{"compound": "Mo4AlPt3", "space_group": "Amm2", "method": "PET-OMat-S (machine-learned potential)", "formation energy [eV per atom]": -0.30}
{"compound": "BiCa2MgN", "space_group": "P4/mmm", "method": "DFT (r2SCAN)", "formation energy [eV per atom]": -1.02}
{"compound": "defect chalcopyrite CdAl2S4", "space_group": "I-4", "method": "vdW-DF-cx", "volume [Å³ per atom]": 22.3, "expt.": "volume = 22.82 Å³/atom (diffraction)"}
{"compound": "AlCuIrPd", "space_group": "F-43m", "system": "-1% uniaxial deformation along [110]", "method": "hybrid DFT (HSE06)", "remark": "without LO-TO splitting", "highest zone-center phonon [cm⁻¹]": 301}
{"compound": "BNi", "space_group": "P63/mmc", "method": "DFT (r2SCAN)", "resistivity times mean free path, ρλ (in the basal plane) [10⁻¹⁶ Ω m²]": 6.977, "resistivity times mean free path, ρλ (along c) [10⁻¹⁶ Ω m²]": 7.305}
{"compound": "AgCa2In", "space_group": "P4/mmm", "method": "hybrid DFT (HSE06)", "volume [Å³ per atom]": 27.6}
{"compound": "ordered Mg0.2Cd0.4Zn0.4O", "space_group": "R3m", "method": "r2SCANh", "theoretical smallest direct gap [eV]": 1.489}
{"compound": "ordered In0.75Ga0.25Se", "space_group": "Cmcm", "method": "TPSS", "theoretical band gap [eV]": 0.55}
{"compound": "BrCl3KNa2Tl", "space_group": "Pm", "system": "+1.5% (001) biaxial strain", "method": "CAM-B3LYP", "volume [Å³ per atom]": 29.2}
{"compound": "BaNaO6Zr2", "space_group": "P4/mmm", "method": "DFT (r2SCAN)", "density [g/cm³]": 4.992, "mean distance to the nearest neighbour [Å]": 2.259, "lattice constant a [Å]": 5.905, "lattice constant c [Å]": 4.186, "mean distance from the Zr site to its 6 nearest neighbours [Å]": 2.090}
{"compound": "Br6ScSnTl", "space_group": "P312", "system": "-1.5% uniaxial deformation along [1-100]", "method": "SCAN0", "theoretical band gap [eV]": 4.45}
{"compound": "MoNb2Sc", "space_group": "Immm", "method": "DFT (r2SCAN)", "theoretical band gap [eV]": 0.00}